Ca3GaAs3 [Pnma]; hybrid DFT (HSE06); ΔE_f -1.12 eV/atom
Cd7Cu16S8Se24Si8Sn [Cm]; HSEsol; ΔE_f -0.54 eV/atom
tin(II) phosphite [Cc]; r²SCAN+rVV10; ΔE_f -1.67 eV/atom
Au2Bi5Sr5 [C2/m]; r²SCAN+rVV10; ΔE_f -0.89 eV/atom
CaI2 [P-3m1]; HSE06+D3; ΔE_f -1.82 eV/atom; vs measured: formation enthalpy -533.5 kJ/mol (single crystal, 298 K)
GeLa28Pd11 [Cm]; DFT (r2SCAN); ΔE_f -0.54 eV/atom
CSeZr2 MAX phase; DFT (r2SCAN); ΔE_f -1.39 eV/atom
CsNaO5Si2 [Pna2_1]; DFT (r2SCAN); ΔE_f -2.74 eV/atom
BaNi2Si2 [Cmcm]; DFT (r2SCAN); ΔE_f -0.59 eV/atom
HfSb16Si7Zn8 [I-4]; HSEsol; ΔE_f -0.01 eV/atom
BaLa2O2 [P-3m1]; DFT (r2SCAN); ΔE_f -2.22 eV/atom
AlV4W3 [R3m]; DFT (r2SCAN); ΔE_f -0.12 eV/atom
C2Y3 [P-3m1]; DFT (r2SCAN); ΔE_f -0.42 eV/atom
O3SbSr [P2_1/c]; DFT (r2SCAN); ΔE_f -2.20 eV/atom
Hf6NSc [C2/c]; DFT (r2SCAN); ΔE_f -0.52 eV/atom
SbSi5Sn18Zr30 [R-3m]; DFT (r2SCAN); ΔE_f -0.76 eV/atom
Nd2Rh4In3 [C2/m]; DFT (r2SCAN); ΔE_f -0.61 eV/atom
InS3Sc [C2/m]; DFT (r2SCAN); ΔE_f -1.42 eV/atom
Mn3Nb2Si [P6_3/mmc]; DFT (r2SCAN); ΔE_f -0.31 eV/atom
Cu16Fe7InSn8Se32 [I-42m]; DFT (r2SCAN); ΔE_f -0.36 eV/atom
Ba7PbTa32O88 [P312]; DFT (r2SCAN); ΔE_f -3.15 eV/atom
Au4Pd2Pm [I4/mmm]; DFT (r2SCAN); ΔE_f -0.53 eV/atom
cesium hexafluorouranate(V) [R-3]; r²SCAN+rVV10; ΔE_f -3.74 eV/atom; vs measured: formation enthalpy -2739 kJ/mol (298.15 K, solution calorimetry)
Ba2N5W2 [C2/m]; HSE06+D3; ΔE_f -0.79 eV/atom